First-principles data

Q: What does DFT-LDA give for NbS (space group Fm-3m)?
A: The volume is 15 Å³/atom.
Experimentally, NbS (P-6m2) has a volume of 15.55 Å³/atom (diffraction).

Task: estimate the HSEsol result for Ga$_{2}$Ru$_{3}$Ta$_{3}$ (space group R3m).
Answer: volume 15 Å³/atom

Q: What does TM give for TiTa$_{2}$Sr$_{3}$O$_{9}$ (space group P$\bar{3}$m1)?
A: The volume is 13 Å³/atom.

Task: estimate the SevenNet-0 (machine-learned potential) result for La6CuAuAl6Si4 (space group P-62m).
Answer: volume 22 Å³/atom

Q: What does r²SCAN+rVV10 give for MoSe$_{2}$ (space group C2/m) (at 1.5 GPa)?
A: The volume is 20 Å³/atom.

Task: estimate the PET-OMat-S (machine-learned potential) result for Ti$_{2}$PdTe$_{4}$ (space group C2/m).
Answer: volume 24 Å³/atom

Task: estimate the MACE-MPA-0+D3(BJ) (machine-learned potential) result for C$_{14}$H$_{18}$Ag$_{2}$Cl$_{4}$N$_{2}$ (space group C2/m).
Answer: volume 11 Å³/atom

Task: estimate the r²SCAN result for Ti$_{2}$CaO$_{4}$ (space group Cmcm) (biaxial ε$_{∥}$ = +1%, (001) plane).
Answer: volume 11 Å³/atom
Experiment gives unstrained Ti2CaO4 (Cmcm) a volume of 10.87 Å³/atom (diffraction).

Task: estimate the rigid-ion Morse (force field) result for tetragonal TiBaO$_{3}$ (uniaxial strain ∥ [110]: -1.2%).
Answer: volume 13 Å³/atom
Measurements on unstrained TiBaO3 (P4mm) find a volume of 12.86 Å³/atom (diffraction).

Q: What does r²SCAN give for ordered Cd$_{0.625}$Hg$_{0.375}$S (space group P3m1) (biaxial ε$_{∥}$ = +1.6%, (11$\bar{2}$0) plane)?
A: The volume is 26 Å³/atom.

Task: estimate the r²SCAN result for BiGa$_{4}$Nb$_{4}$Sb$_{3}$ (space group I4mm).
Answer: volume 20 Å³/atom

Task: estimate the PET-OMat-S (machine-learned potential) result for Au$_{2}$AgCuBa$_{4}$O$_{8}$ (space group I4/mmm) (at 10 GPa).
Answer: volume 16 Å³/atom